{"compound": "Mo3Pt5", "space_group": "Pbam", "method": "LDA", "remark": "doubtful: it includes the strain energy of another functional's geometry", "energy difference ΔE with respect to the P4/mmm phase [meV/atom]": 99.72}
{"compound": "tetragonal Sr2HfSe4", "space_group": "I4/mmm", "method": "PET-MAD-S 1.6 (machine-learned potential)", "formation energy [eV/atom]": -1.88}
{"compound": "tetragonal Tl2CuCl2Br2", "space_group": "I4/mmm", "system": "biaxially strained by -1% in the (110) plane", "method": "r2SCAN", "density of electronic states g(E) within roughly 0.2 eV on either side of the Fermi level [states/eV per atom]": 0.486, "energy relative to the unstrained structure [meV/atom]": 1.165, "average in-plane stress (tensile positive) [GPa]": -0.605}
{"compound": "orthorhombic Ti3NbSi2", "space_group": "Cmme", "method": "PET-OMat-S (machine-learned potential)", "atomic volume [Å^3/atom]": 15.8}
{"compound": "rambergite (manganous sulfide)", "system": "at 6 GPa", "method": "HSE12s", "remark": "not the ground state", "magnetic moment [Bohr magnetons per atom]": 1.50}
{"compound": "triclinic Zn2HgTe3", "space_group": "P1", "method": "PBEsol", "computed min. direct gap [eV]": 0.314}
{"compound": "Co7PdNi2", "space_group": "P3m1", "method": "PBEsol", "magnetic moment [Bohr magnetons per atom]": 1.31}
{"compound": "monoclinic PO2", "space_group": "P2_1/c", "method": "r2SCAN+D3(BJ)", "remark": "doubtful: two programs disagree under rev-vdW-DF2", "isotropic Poisson ratio (VRH)": 0.195}
{"compound": "AuNiS2", "space_group": "P2/c", "method": "PET-OMat-S (machine-learned potential)", "atomic volume [Å^3/atom]": 17.4}
{"compound": "rhombohedral InGa4Al2N7", "space_group": "R3m", "method": "PET-OMAD-S (machine-learned potential)", "formation energy [eV/atom]": -0.73}
{"compound": "BiSe2", "space_group": "C2/m", "system": "-3.6% uniaxial strain along [010], other dimensions held", "method": "r2SCAN+D3(BJ)", "computed band gap [eV]": 0.88}
{"compound": "orthorhombic CClN", "space_group": "Pmmn", "system": "at 1.5 GPa", "method": "PET-OMat-S+D3(BJ) (machine-learned potential)", "remark": "without LO-TO splitting", "maximum zone-center phonon frequency (no LO-TO splitting) [cm-1]": 2249, "experiment": "CClN (Pmmn) at ambient pressure: highest zone-centre phonon 2210 cm⁻¹ (polycrystal, 78 K, Raman)"}
{"compound": "BaAuRhP2", "space_group": "I-4m2", "method": "PBEsol", "elastic stiffness c33 [GPa]": 86.58, "elastic stiffness c44 [GPa]": 27.50, "isotropic Poisson ratio (VRH)": 0.349, "polycrystalline longitudinal sound velocity [km s⁻¹]": 3.584, "v_t (polycrystal) [km s⁻¹]": 1.724, "Debye temperature (elastic) [K]": 211.0}
{"compound": "RhCd3Cu4", "space_group": "I4/mmm", "method": "HISS", "computed band gap [eV]": 0.00}
{"compound": "rhombohedral Nb2Co3Cu", "space_group": "R-3m", "system": "biaxially strained by +1% in the (10-10) plane", "method": "r2SCAN", "density of electronic states g(E) within roughly 0.2 eV on either side of the Fermi level [states/eV per atom]": 1.268, "energy relative to the unstrained structure [meV/atom]": 3.413, "average in-plane stress (tensile positive) [GPa]": 4.261}
{"compound": "SrPdIn", "space_group": "P-62m", "method": "r2SCAN", "lowest zone-center optical phonon frequency (negative if imaginary) [cm-1]": 58.23}
{"compound": "cubic SnP2", "space_group": "Pa-3", "method": "TM", "density of electronic states g(E) within roughly 0.4 eV on either side of the Fermi level [states/eV per atom]": 0.179}
{"compound": "tetragonal Cs2TeO4 (caesium tellurate)", "space_group": "I4/mmm", "method": "HSE06", "computed band gap [eV]": 2.50}
{"compound": "tetragonal Pb3MgS4", "space_group": "P4/mmm", "system": "+3% biaxial (001) strain at constant perpendicular cell length", "method": "HSE06", "CBM effective mass [mₑ]": 0.19}
{"compound": "monoclinic In4ZnS3", "space_group": "P2/c", "method": "PBEsol", "density of electronic states g(E) within roughly 0.4 eV on either side of the Fermi level [states/eV per atom]": 0.293}
{"compound": "tetragonal Ti2VIr2CoAl2", "space_group": "P-4m2", "system": "P-4m2 atomic arrangement with 100% mixed pairs", "method": "r2SCAN", "atomic volume [Å^3/atom]": 14.0}
{"compound": "hexagonal AuCoO2", "space_group": "P6_3/mmc", "system": "-2.25% strain applied along the [0001] axis", "method": "HSE06", "computed min. direct gap [eV]": 2.210, "energy relative to the unstrained structure [meV/atom]": 7.685, "uniaxial stress (+ tensile, − compressive) [GPa]": -10.11}
{"compound": "orthorhombic TaMnNi5Rh", "space_group": "Pmmm", "system": "uniaxial strain ∥ [010]: +1.6%, transverse dimensions constant", "method": "r2SCAN", "magnetic moment [Bohr magnetons per atom]": 0.69}
{"compound": "Ru2CoPt4Ti", "space_group": "P4/mmm", "method": "PBEsol", "remark": "not the ground state", "magnetic moment [Bohr magnetons per atom]": 0.35}
{"compound": "ZnTe", "space_group": "P42/mnm", "system": "+4.5% shear strain between [110] and [001]", "method": "PBEsol+U", "energy at which optical absorption first reaches 10 per micrometre [eV]": 2.679, "reflectance (589 nm) [%]": 29.48, "589 nm refractive index": 3.356, "imaginary part of the refractive index at 589 nm": 0.246, "193 nm refractive index": 1.283, "imaginary part of the refractive index at 193 nm": 2.419, "experiment": "unstrained ZnTe (cubic, F-43m): refractive index 2.684 (at 10000 nm)"}
{"compound": "tetragonal Sr2ScNbO6", "space_group": "P4/mbm", "method": "AM05", "remark": "doubtful: it includes the strain energy of another functional's geometry", "energy per atom referenced to the I4/m atomic arrangement [meV/atom]": 52.04}
{"compound": "Ga2Al2B3As7", "space_group": "R3m", "system": "at 15 GPa", "method": "PBEsol", "computed band gap [eV]": 0.00}
{"compound": "tetragonal Mo2Cu3", "space_group": "P4/nmm", "method": "SCAN", "remark": "doubtful", "reflectance (589 nm) [%]": 56.94, "589 nm refractive index": 3.238, "imaginary part of the refractive index at 589 nm": 3.481, "imaginary part of the refractive index at 193 nm": 2.454}
{"compound": "trigonal ZrV2SiC4", "space_group": "P3m1", "system": "constrained to the ZrMo2SiC4 lattice", "method": "PBEsol", "computed band gap [eV]": 0.00}
{"compound": "monoclinic Pd8InSn2", "space_group": "C2/m", "method": "PBEsol", "crystallographic density D_x [g cm⁻³]": 11.35, "mean nearest-neighbour distance [angstrom]": 2.672, "lattice parameter along the a axis [angstrom]": 14.31, "b-axis length [angstrom]": 4.085, "cell parameter along the c axis [angstrom]": 6.349, "cell angle beta (conventional cell) [°]": 108.4}
{"compound": "cubic Fr2TeCl6", "space_group": "Fm-3m", "method": "PET-MAD-S 1.6 (machine-learned potential)", "formation energy [eV/atom]": -1.55}
{"compound": "rhombohedral GdOH", "space_group": "R-3m", "method": "WC", "magnetic moment [Bohr magnetons per atom]": 2.33}